Computed values

LiBO2 (Pna2_1) / r2SCAN / volume 7.2 Å³ per atom; vs experiment: LiBO2 (P21/c): volume = 9.26 Å³/atom (diffraction)
AgI-IV / r2SCAN+D4 / volume 31.8 Å³ per atom; vs experiment: AgI (P6mm): volume = 34.45 Å³/atom (diffraction)
SnGeSe2 (R3m) / r2SCAN+rVV10 / volume 26.1 Å³ per atom
Hf3ZrNb2Al2 (Pm) / r2SCAN / volume 19.4 Å³ per atom
Y2O(TeO3)2 (P4_2/ncm) / r2SCAN / volume 14.2 Å³ per atom
Mg2BeS3 (Imm2) / r2SCAN / volume 19.7 Å³ per atom
SbNOF6 (P1) / r2SCAN+rVV10 / volume 13.0 Å³ per atom
Zr2NbBeB5 (Amm2) / r2SCAN / volume 10.2 Å³ per atom
Mo2ReSi (P4_2/mmc) / PBEsol / volume 14.2 Å³ per atom
Sr2Ru2O7 (Cmc2_1) / r2SCAN / volume 12.9 Å³ per atom
calcite-type TiBO3 / r2SCAN / volume 9.4 Å³ per atom; vs experiment: volume = 9.42 Å³/atom (diffraction)
GaSiSb (P4_12_12) / r2SCANh / volume 26.1 Å³ per atom
Na3MgAs (P4/nmm) / r2SCAN / volume 29.2 Å³ per atom
Bi3(TeO6)(BO3) (P6_3) / HSE06 / volume 14.2 Å³ per atom; vs experiment: volume = 13.97 Å³/atom (293 K, diffraction)
BiSc6Se5 (C2/m) / r2SCAN / volume 21.4 Å³ per atom
CuZn10Mn13Te24 (C222) / r2SCAN+rVV10 / volume 29.4 Å³ per atom
MnB4 (P2_1/c) / LDA / volume 6.9 Å³ per atom; vs experiment: MnB4 (C2/m): volume = 7.33 Å³/atom (diffraction)
CsAl(CN2)2 (P4_122) / r2SCAN / volume 18.4 Å³ per atom
In2GaO4 (Fd-3m) / r2SCAN+rVV10 / volume 12.9 Å³ per atom
TaIrSi (F-43m) / r2SCAN+rVV10 / volume 17.2 Å³ per atom; vs experiment: TaIrSi (Pnma): volume = 14.64 Å³/atom (diffraction)
La2W3O12 (C2/c) / r2SCAN+U / volume 15.2 Å³ per atom
La2Ga3AlN6 (P1) / r2SCAN / volume 13.8 Å³ per atom
MgGa2SiP4 (I-42m) / HSE06 / volume 20.6 Å³ per atom
Sc2ZnB6 (P6/mmm) / PBEsol / volume 9.5 Å³ per atom
CsZn2SnP3 (Ama2) / r2SCAN / volume 24.3 Å³ per atom
HgAs4 (P2_12_12_1) / r2SCAN / volume 25.8 Å³ per atom
Y2Sc4SiS5 (Cmmm) / r2SCAN / volume 19.6 Å³ per atom
ZrGeO4 (I41/a) / r2SCAN / volume 10.5 Å³ per atom; vs experiment: volume = 10.41 Å³/atom (diffraction)
ZrTeSe2 (P2_1/m) / r2SCAN+rVV10 / volume 25.7 Å³ per atom
Nb7HTe2 (Imm2) / r2SCAN+rVV10 / volume 18.6 Å³ per atom
LuS2 (Immm) / r2SCAN / volume 21.3 Å³ per atom
SrTm5MgS8 (Immm) / r2SCAN / volume 21.8 Å³ per atom